Simulation summary

Measurements on BiI (C2/m) find a = 14.353, b = 4.423, c = 10.476 Å (beta, monoclinic base-centred, single crystal, 296 K, single-crystal X-ray diffraction, on the paper's own axes). Within PBE+D3(BJ), beta-bismuth monoiodide (#12) (C2/m (form 1) before relaxation) is found to have an a-axis length of 14.56 Å, a unit cell dimension b of 4.372 Å, a c of 10.48 Å, a crystal density of 7.074 g cm⁻³, a mean nearest-neighbour distance of 3.089 Å and a lattice parameter β (conventional cell) of 109.0 °.
When BP (F-43m) is measured, the volume is 11.77 Å³/atom (diffraction). Within PBE+D3(BJ), zinc-blende boron phosphide is found to have an average volume per atom of 12 Å³/atom.
W4Ag3 (#42) (-4.5% strain along the [001] axis, no transverse cell relaxation) was studied in r2SCAN, where its mean nearest-neighbour distance equals 2.699 Å, its minimum first-shell distance around Ag equals 2.718 Å and its maximum first-shell bond length around silver equals 3.184 Å.
TaWS4 (P-6m2) (-2% biaxial strain in the (0001) plane) was studied in PBE+D3(BJ), where its a-axis length equals 3.163 Å, its c equals 12.09 Å, its crystal density equals 7.816 g cm⁻³, its mean nearest-neighbour distance equals 2.423 Å, its minimum first-shell distance around W equals 2.408 Å and its maximum first-shell bond length around tungsten equals 2.408 Å.
La2AgCuSi2 (#187) was studied in PBEsol, where its average volume per atom equals 22 Å³/atom.
Within PBE, InGaCdO4 (R3m) (+2.25% shear strain between [1-100] and [11-20]) is found to have a mean nearest-neighbour distance of 2.064 Å, a minimum first-shell distance around O of 1.949 Å and a maximum first-shell bond length around oxygen of 2.279 Å.
Within PBE+D3, ordered In0.5Ga0.5Sb0.5As0.5 (#156) is found to have an average volume per atom of 30 Å³/atom.
Within MACE-MPA-0+D3(BJ) (machine-learned potential), Be3Cd2Zn2Te7 (#160) is found to have an average volume per atom of 27 Å³/atom.
Ba2TiSnO6 (P4/mmm) was studied in LDA, where its a-axis length equals 5.685 Å, its c equals 4.038 Å, its crystal density equals 6.835 g cm⁻³ and its mean nearest-neighbour distance equals 2.151 Å.
Within rev-vdW-DF2, ordered Sn0.5Ge0.5O (#26) is found to have a crystal density of 5.316 g cm⁻³, a mean nearest-neighbour distance of 1.989 Å, an a-axis length of 3.235 Å, a unit cell dimension b of 4.647 Å, a c of 9.281 Å and an O-site bond length averaged over the 3 nearest neighbours of 2.061 Å.
Within PBEsol, ordered TiSi0.5Ge0.5 (#47) (+1.6% strain along the [100] axis, no transverse cell relaxation) is found to have a mean density of states in a window of roughly ±0.2 eV centred on E_F of 0.591 states/eV per atom, a strain energy of 2.391 meV atom⁻¹ and a uniaxial stress σ (positive in tension) of 3.251 GPa.
When CoSi (FeSi type, P213) is measured, the formation enthalpy is -24 kcal/mol. cobalt monosilicide (CoSi) (#194) was studied in PBE, where its formation energy per atom equals 0.2 eV per atom.